We ran LDA (VWN) on La2RuFeSi2 (P-4m2) and found that its calculated energy gap is 0.00 eV.

When rutile TiO$_{2}$ (P4$_{2}$/mnm, tetragonal) is calculated with GGA-PBE, the hole conductivity effective mass (directional harmonic mean) is 2.899 m0. When TiO2 (anatase, I41/amd) is measured, the hole mass is 0.8 m_e.

When Mg3O2Se (P-3m1) is calculated with SevenNet-0 (machine-learned potential), the C$_{44}$ is 61.86 GPa, the Hill-averaged Poisson ratio is 0.294, the longitudinal acoustic velocity (polycrystalline average) is 6.809 km/s, the aggregate shear-wave velocity V$_{S}$ is 3.676 km/s and the elastic-constant Debye temperature T$_{D}$ is 519.1 K.

When Mo$_{5}$As$_{4}$ (I4/m, tetragonal) (sheared by +2.25% between the [100] and [001] axes) is calculated with CHGNet 0.3.0 (machine-learned potential), the strain-induced change in total energy is 0.480 meV/atom and the τ$_{shear}$ is 0.387 GPa.

When Ga$_{2}$Se$_{2}$Te (R3m, rhombohedral) is calculated with PBE+D3(BJ), the DOS near E$_{F}$ (about ±0.2 eV) is 0.286 states/eV per atom.

We ran LAK on NaLiCu2Te2 (P-3m1) (remark: doubtful: it includes the strain energy of another functional's geometry) and found that its formation energy per atom is -0.55 eV/atom.

We ran vdW-DF-cx on Sn (P63/mmc) (+1.6% biaxial strain in the (11-20) plane) and found that its atomic volume is 36.7 Å^3/atom. Experiment gives unstrained Sn (I41/amd) a volume of 27.06 Å³/atom (298 K, diffraction).

When SiO$_{2}$ (C222$_{1}$, orthorhombic) is calculated with r2SCAN meta-GGA (remark: doubtful), the hole conductivity effective mass (directional harmonic mean) is 2.609 m0.

When In$_{6}$AlPAs$_{6}$ (Cm, monoclinic) ((010) biaxial strain, ε = -1%) is calculated with r2SCAN meta-GGA, the largest As–ligand distance in the first coordination shell is 2.634 Å and the (010) out-of-plane strain is 0.691 %.

When CoNiAl$_{2}$ (Pmm2, orthorhombic) (uniaxially strained by +1% along [001]) is calculated with GGA-PBE, the largest Al–ligand distance in the first coordination shell is 2.794 Å and the mean transverse strain ε$_{trans}$ is -0.297 %.

We ran GGA-PBEsol on CoIr3Ni2Si3 (I-4m2) and found that its DOS near E$_{F}$ (about ±0.2 eV) is 1.069 states/eV per atom, its near-E$_{F}$ spin polarization is -27.25 % and its maximum local spin moment is 0.781 μB.

When CuAu-ordered InGaP2 (P-4m2) is calculated with GGA-PBE (remark: doubtful), the average high-frequency dielectric constant is 11.58.

When CoNiGeSi (Pmm2, orthorhombic) (uniaxially strained by +2.4% along [001]) is calculated with SCAN, the DOS near E$_{F}$ (about ±0.2 eV) is 0.486 states/eV per atom, the mean magnitude of the group velocity on the Fermi surface is 3.247 10⁵ m/s, the strain-induced change in total energy is 5.605 meV/atom and the σ (uniaxial, tension positive) is 5.996 GPa.

We ran PET-OMAD-S (machine-learned potential) on MgCdZnTe3 (P3m1) (remark: without LO-TO splitting) and found that its maximum zone-center phonon frequency (no LO-TO splitting) is 262 cm-1.

We ran PET-OMAD-S+D3(BJ) (machine-learned potential) on TeSe$_{5}$ (C2, monoclinic) (C2 site ordering, fraction of unlike pairs = 17%) and found that its atomic volume is 23.6 Å^3/atom.

We ran GGA-PBEsol on coloradoite (HgTe) (at the lattice parameters of CdTe) and found that its bulk elastic modulus is 47 GPa. In experiments on unstrained HgTe (F-43m), the bulk modulus is 42.3 GPa.